Simulation summary

## Sc6Pd16Al7 [Fm-3m, #225]
r2SCAN meta-GGA results
volume per atom: 16.2 Å³/atom

## RbKNaTlF6 [P21/c, #14]
r2SCAN meta-GGA results
volume per atom: 17.1 Å³/atom

## BaBeO2 [Cmce, #64]
HSEsol results
volume per atom: 12.6 Å³/atom

## YCuTh2O5Se [P4/nmm]
r2SCAN meta-GGA results
volume per atom: 15.4 Å³/atom

## Zn15PdSn8O32 [Cmm2, #35]
r2SCANh results
volume per atom: 11.6 Å³/atom

## Sc7W3O20 [P2/c, #13]
r2SCAN+U results
volume per atom: 11.7 Å³/atom

## Sc2Ni7 [R-3m, #166]
r2SCAN meta-GGA results
volume per atom: 12.8 Å³/atom

## MgH2 [P-3m1, #164]
r2SCAN meta-GGA results
volume per atom: 12.0 Å³/atom
expt.: MgH2 (P42/mnm): volume = 10.27 Å³/atom (diffraction)